Sc as a dilute alloying solute in Pd₂B (space group Pnnm) was studied in r2SCAN meta-GGA, where its solution energy of Sc on the Pd site equals -0.82 eV, its heat of solution of scandium on the palladium sublattice at the solubility limit equals 1.72 eV, its change in supercell volume on replacing one palladium atom with scandium equals 6.0 Å³ and its binding energy between a vacancy and substitutional scandium on the palladium site equals 0.81 eV.
Within r2SCAN+rVV10, GeI4 (space group P21/c) is found to have a compression modulus of 8 GPa.
Zr₆O₂N (space group P3̄1m) was studied in r2SCAN meta-GGA, where its V/N equals 16 Å3/atom.
Within r2SCAN+rVV10, GeSiS4 (space group P21/c) is found to have a compression modulus of 15 GPa.
Ni₁₀SrP₆ (space group Pnma) was studied in r2SCAN meta-GGA, where its E_form equals -0.7 eV/atom.
WY₆O₁₂ (space group R3̄) was studied in HSE06 hybrid DFT, where its calculated minimum direct band gap equals 4.60 eV.
Within r2SCAN meta-GGA, Nb₆NiLi₅O₁₈ (space group P1) is found to have an E_form of -2.7 eV/atom.
Experiment gives Ba6Y2Al4O15 (phase not stated) a bulk modulus of 89.8 GPa (ceramic). Within r2SCAN meta-GGA, Ba6Y2Al4O15 (space group P2/c) is found to have a compression modulus of 104 GPa.
Within HSE06 hybrid DFT, SnCu₂Tl₂Te₄ (space group Fmm2) is found to have an E_form of -0.3 eV/atom.
FeMnY₂O₆ (space group P2₁/c) was studied in r2SCAN+U, where its shear elastic modulus equals 78 GPa.
Within the study of a defect (r2SCAN, against HSE06's band edges), an interstitial N atom (Nᵢ) in HfZn₂O₄ (space group C2/m) is found to have a defect formation energy (DFE) with E_F at the center of the band gap, under defect-favoring growth conditions of 4.81 eV and an interstitial E_f at E_F = E_g/2 (elemental chemical potential) of 3.78 eV.
Experiment gives Cd2SiO4 (Fddd) a bulk modulus of 119.2 GPa (single crystal, 298 K, single-crystal X-ray diffraction in a diamond-anvil cell to 9.51 GPa). Within r2SCAN meta-GGA, Cd2SiO4 (space group Fddd) is found to have a compression modulus of 130 GPa.
D0a Ni₃Nb(001) (nonmagnetic calculation) was studied in r2SCAN meta-GGA, where its work function Φ equals 4.8 eV.
Within r2SCAN meta-GGA, Mg2HfZr2 (space group R-3m) is found to have an E_form of 0.0 eV/atom.
Dy₄As₃S(100) (space group I4/mmm) was studied in r2SCAN meta-GGA, where its work function Φ equals 3.3 eV.
HgAg₂GeTe₃S (space group P1) was studied in a search for surface states (r2SCAN+rVV10) (remark: may differ on a face or cut of like energy; a learned potential puts a cut that couldn't be used 0.08 J/m² lower), where its calculated combined extension of occupied and unoccupied surface states into the gap equals 0.37 eV, its calculated band gap narrowing due to occupied surface states equals 0.37 eV and its calculated extension of empty surface states into the gap from the conduction band edge equals 0.00 eV.
Ti₂La₂SiO₉ (space group C2/m) was studied in the study of doping limits (r2SCAN, against HSE06's band edges), where its n-type doping limit below the conduction band minimum equals -0.40 eV and its p-type dopability limit above the valence band edge equals 1.68 eV.
MnAgBr₄(111̄) (space group P2₁/c) was studied in r2SCAN+rVV10, where its surface energy equals 0.3 J m-2.
YW15C16 (space group Fmm2) was studied in r2SCAN meta-GGA, where its E_form equals -0.1 eV/atom.
Ti4SiN2 (space group Cmcm) was studied in r2SCANh, where its calculated bandgap energy equals 0.0 eV.
The (10-17) surface of GdPt5Sb (space group R-3) was studied in r2SCAN meta-GGA, where its surface energy equals 1.4 J m-2.
Within HSE06, as a correction to r2SCAN+rVV10, stannite ZnCu₂SiTe₄(001) (space group I4̄2m) (remark: edges about 0.3 eV deeper on a face of like energy) is found to have a HSE06-calculated ionization energy (IE) of 4.77 eV and an electron affinity χ of the lowest-energy surface calculated with HSE06 of 3.74 eV.
Within r2SCAN meta-GGA, V₂Te₂O₉ (space group Fdd2) is found to have a r2SCAN electronic dielectric constant of 4.98.
HfMnSr₂O₆ (space group I4/m) was studied in r2SCAN meta-GGA, where its theoretical density equals 6.85 g/cm3, its energy above the lowest-energy combination of other phases equals 3 meV per atom and its cohesive energy per atom equals 6.16 eV/atom.